Simulation summary

DFT-r2SCAN gives SrIrSi [P4/nmm] an E_form of -0.82 eV atom⁻¹.
DFT-r2SCAN gives Ti2CoNi [Fm-3m] a shear modulus of elasticity of 59.5 GPa and a Young modulus of 159 GPa.
r²SCAN+D4 predicts that Lu2Ag2OSe3 [P21] has a mean atomic volume of 20.9 Å³/atom.
vdW-DF-cx predicts that Tb2Cl5F [Pm] has an E_form of -2.75 eV atom⁻¹.
DFT-HSE06 predicts that CaAl2S4 [I-4] has a calculated band gap of 5.13 eV. Experimentally, CaAl2S4 (Fddd) has an optical gap of 4.83 eV (at 13 K, by optical absorption, on a single crystal).
r²SCAN+rVV10 predicts that Ca2ThI6 [P3m1] has a mass density of 5.12 g cm⁻³, an E_hull (compound itself excluded from the hull) of 34 meV atom⁻¹ and a cohesive energy of 3.79 eV atom⁻¹.
r²SCAN+rVV10 gives ReTeCl [P-1] a mass density of 7.52 g cm⁻³, an E_hull (compound itself excluded from the hull) of -2 meV atom⁻¹ and a cohesive energy of 4.46 eV atom⁻¹.
DFT-r2SCAN predicts that FeCo2B3 [Pnma] has a mass density of 7.39 g cm⁻³, an E_hull (compound itself excluded from the hull) of 43 meV atom⁻¹, a cohesive energy of 5.69 eV atom⁻¹ and a DOS at the Fermi level of 0.33 per eV per atom.
DFT-HSE06 predicts that Na2LiPS4 [I-4] has a calculated band gap of 3.61 eV.
r²SCAN+U predicts that NiSiF6 [R-3] has a magnetic moment of 0.25 Bohr magnetons per atom.
vdW-DF-cx predicts that As2S3 [P31m] has a mass density of 3.20 g cm⁻³ and an E_hull (compound itself excluded from the hull) of 42 meV atom⁻¹. In the lab, As2S3 (phase not stated) shows a density of 3.43 g/cm³ (printed as specific gravity).
r²SCAN+rVV10 predicts that KMn4AsSe3 [Amm2] has a magnetic moment of 0.00 Bohr magnetons per atom.
DFT-r2SCAN predicts that Zr4MnN2 [I4/mmm] has a magnetic moment of 0.00 Bohr magnetons per atom.
rev-vdW-DF2 gives IrSeI [P42/mmc] a magnetic moment of 0.00 Bohr magnetons per atom.
DFT-r2SCAN predicts that ScMn3FeIr5 [I41md] has a largest atomic magnetic moment of 3.62 μB and a min(E_non-FM) − E_FM of -271 meV per magnetic atom.
r²SCAN+rVV10 gives arsenopyrite-type RhSb2 (no spin) a mean atomic volume of 21.9 Å³/atom. In experiments on RhSb2 (P21/c), the volume is 21.58 Å³/atom (diffraction).
r²SCAN+rVV10 predicts that CuNiS6 [P2/m] has a spin polarization ratio at the Fermi energy (absolute value) of 15 %.
DFT-r2SCAN predicts that ordered Ta0.5Nb0.5CoB2 [Pmc21] has a shear modulus of elasticity of 189 GPa and a Young modulus of 471 GPa.
r²SCAN+U predicts that Rb2FeO3 [Cmcm] has a largest atomic magnetic moment of 3.14 μB, a saturation magnetization of 0.00 T and a min(E_non-FM) − E_FM of -105 meV per magnetic atom.
r²SCAN+U predicts that Tl4NiOF4 [P4/nmm] has a mean atomic volume of 19.9 Å³/atom.
r²SCAN+rVV10 predicts that LiAlSe2 [Pna21] has a magnetic moment of 0.00 Bohr magnetons per atom.
DFT-r2SCAN gives Sr2ScOsO6 [C2/m] an E_form of -2.79 eV atom⁻¹.
r²SCAN+rVV10 gives AuNbI6 [Cc] an E_form of -0.38 eV atom⁻¹.
r²SCAN+U+rVV10 gives WNCl2 [Cmcm] (no spin) an E_form of -0.55 eV atom⁻¹.